In the lab, unstrained Fe3Ge (Pm-3m) shows an ordered moment of 2.2 μB (for Fe, magnetization and Mossbauer spectroscopy). DFT-r2SCAN gives Fe₃Ge (Pm3̄m) (+2% (001) biaxial strain) a D(E) averaged from about 0.2 eV below to about 0.2 eV above E_F of 0.396 states/eV per atom, a mean Fermi velocity ⟨v_F⟩ of 5.254 10⁵ m/s, a spin polarization near the Fermi level of 4.18 %, a largest atomic spin magnetic moment of 2.737 μ_B, an energy relative to the unstrained structure of 4.690 meV atom⁻¹ and a ⟨σ_∥⟩ (tension positive) of 3.036 GPa.
BEEF-vdW predicts that BaZn2Al (Cmcm) has a D(E) averaged from about 0.2 eV below to about 0.2 eV above E_F of 0.571 states/eV per atom.
DFT-r2SCAN predicts that HfAuCu₄ (F4̄3m) has a D(E) averaged from about 0.2 eV below to about 0.2 eV above E_F of 0.484 states/eV per atom.
HSE06+D3(BJ) gives Te₃Se₄ (C2/m) (P = 3 GPa) a D(E) averaged from about 0.2 eV below to about 0.2 eV above E_F of 0.037 states/eV per atom.
DFT (LDA) gives Sr₄Rh₂Au₂CN (I4/mmm) a D(E) averaged from about 0.2 eV below to about 0.2 eV above E_F of 0.316 states/eV per atom.
PBEsol+SOC gives Nb2Mn4GeSi (P4/mmm) a D(E) averaged from about 0.2 eV below to about 0.2 eV above E_F of 0.939 states/eV per atom, a largest atomic spin magnetic moment of 0.387 μ_B and a maximum absolute local orbital moment of 0.028 μ_B.
DFT (LDA) gives NiPd₃Ge₄ (Pm) a D(E) averaged from about 0.2 eV below to about 0.2 eV above E_F of 0.304 states/eV per atom.
Measurements on MnCoSi (TiNiSi type, Pnma) find an ordered moment of 3 μB (for Mn, approximate). LDA (VWN) gives MnCoSi (P6̄2m) a D(E) averaged from about 0.2 eV below to about 0.2 eV above E_F of 0.849 states/eV per atom, a spin polarization near the Fermi level of -16.33 % and a largest atomic spin magnetic moment of 2.560 μ_B.
DFT-r2SCAN gives PrGaO₃ (praseodymium gallate) (Pm3̄m) a D(E) averaged from about 0.2 eV below to about 0.2 eV above E_F of 1.465 states/eV per atom, a spin polarization near the Fermi level of 100 % and a largest atomic spin magnetic moment of 1.852 μ_B.
WC gives Mg₄TaAg₅ (P4/mmm) a D(E) averaged from about 0.2 eV below to about 0.2 eV above E_F of 0.421 states/eV per atom.
LDA (VWN) gives V₃Ag (Pm3̄m) (P = 7.5 GPa) a D(E) averaged from about 0.2 eV below to about 0.2 eV above E_F of 1.622 states/eV per atom and a mean Fermi velocity ⟨v_F⟩ of 2.493 10⁵ m/s.
DFT-r2SCAN gives Rh₃Pt₄ (Immm) (ε_[001] = -1.2%, uniaxial) a D(E) averaged from about 0.2 eV below to about 0.2 eV above E_F of 1.716 states/eV per atom, an energy relative to the unstrained structure of 1.944 meV atom⁻¹ and a uniaxial stress σ (positive in tension) of -3.759 GPa.
OFR2 predicts that V6WNb (P4/mmm) has a D(E) averaged from about 0.2 eV below to about 0.2 eV above E_F of 1.662 states/eV per atom.
vdW-DF-C09 gives HfMoVS₆ (P312) a D(E) averaged from about 0.2 eV below to about 0.2 eV above E_F of 0.623 states/eV per atom and a largest atomic spin magnetic moment of 0.001 μ_B.
DFT-HSE06 gives Pt₅Zn₃ (Cmmm) a D(E) averaged from about 0.2 eV below to about 0.2 eV above E_F of 0.362 states/eV per atom.
AM05 gives LaZn₂ (Imma) (+1.5% (010) biaxial strain) a D(E) averaged from about 0.2 eV below to about 0.2 eV above E_F of 0.830 states/eV per atom, an energy relative to the unstrained structure of 2.141 meV atom⁻¹ and a ⟨σ_∥⟩ (tension positive) of 1.174 GPa.
vdW-DF-C09 gives Ti2AlC MAX phase (P63/mmc) a D(E) averaged from about 0.2 eV below to about 0.2 eV above E_F of 0.342 states/eV per atom.
DFT-PBEsol predicts that CaCuOS (P63mc) has a D(E) averaged from about 0.2 eV below to about 0.2 eV above E_F of 0.746 states/eV per atom, a polycrystalline shear modulus in the Voigt-Reuss-Hill approximation of 26.58 GPa, a Hill-averaged Young's modulus of 71.70 GPa, an elastic stiffness constant C11 of 129.2 GPa, an elastic stiffness constant C12 of 72.13 GPa and an elastic stiffness constant C13 of 59.74 GPa.
r2SCAN+D3(BJ) predicts that PtAgBr₆ (C2/m) has a D(E) averaged from about 0.2 eV below to about 0.2 eV above E_F of 0.399 states/eV per atom.
r2SCAN+SOC gives Nb₃BC₃ (Imm2) a D(E) averaged from about 0.2 eV below to about 0.2 eV above E_F of 0.356 states/eV per atom.
SCAN predicts that Sr2Pt4AgSb3 (P-4m2) (-4.5% uniaxial strain along [001]) has a D(E) averaged from about 0.2 eV below to about 0.2 eV above E_F of 0.348 states/eV per atom.
optPBE-vdW predicts that TiCu5As (P4/mmm) has a D(E) averaged from about 0.2 eV below to about 0.2 eV above E_F of 0.729 states/eV per atom.
r2SCAN+rVV10 predicts that HfZr₂N (Cmmm) has a D(E) averaged from about 0.2 eV below to about 0.2 eV above E_F of 0.476 states/eV per atom and a mean Fermi velocity ⟨v_F⟩ of 4.282 10⁵ m/s.
PBEsol+SOC gives full-Heusler VCo₂Si a D(E) averaged from about 0.2 eV below to about 0.2 eV above E_F of 1.168 states/eV per atom, a largest atomic spin magnetic moment of 0.951 μ_B and a maximum absolute local orbital moment of 0.022 μ_B.
HISS gives TaWCo₃ (Cc) a D(E) averaged from about 0.2 eV below to about 0.2 eV above E_F of 0.433 states/eV per atom.
DFT-PBEsol predicts that Pd2Pt6Si (Immm) (-1% uniaxial strain along [010]) has a D(E) averaged from about 0.2 eV below to about 0.2 eV above E_F of 1.012 states/eV per atom, an energy relative to the unstrained structure of 1.134 meV atom⁻¹ and a uniaxial stress σ (positive in tension) of -2.635 GPa.
DFT-r2SCAN gives NbAu₂Co (P4/mmm) (at the lattice parameters of NbIr₂Co) a D(E) averaged from about 0.2 eV below to about 0.2 eV above E_F of 0.989 states/eV per atom, a mean Fermi velocity ⟨v_F⟩ of 2.811 10⁵ m/s, a spin polarization near the Fermi level of 51.86 % and a largest atomic spin magnetic moment of 1.689 μ_B.
EV93 predicts that NiCu₆ (Fmmm) has a D(E) averaged from about 0.2 eV below to about 0.2 eV above E_F of 0.426 states/eV per atom.
DFT-r2SCAN gives InAsS₂ (R3̄m) a D(E) averaged from about 0.2 eV below to about 0.2 eV above E_F of 0.192 states/eV per atom and a mean Fermi velocity ⟨v_F⟩ of 7.927 10⁵ m/s.
r2SCAN+rVV10 gives MgNi4Ga3 (R-3m) a D(E) averaged from about 0.2 eV below to about 0.2 eV above E_F of 0.423 states/eV per atom.
HSE03+SOC gives BaCuSO (Pmmm) a D(E) averaged from about 0.2 eV below to about 0.2 eV above E_F of 0.246 states/eV per atom and a mean Fermi velocity ⟨v_F⟩ of 6.226 10⁵ m/s.
DFT-PBEsol predicts that NbW (Amm2) (ε_[001] = +1.6%, uniaxial) has a D(E) averaged from about 0.2 eV below to about 0.2 eV above E_F of 0.613 states/eV per atom, an energy relative to the unstrained structure of 2.350 meV atom⁻¹ and a uniaxial stress σ (positive in tension) of 3.001 GPa.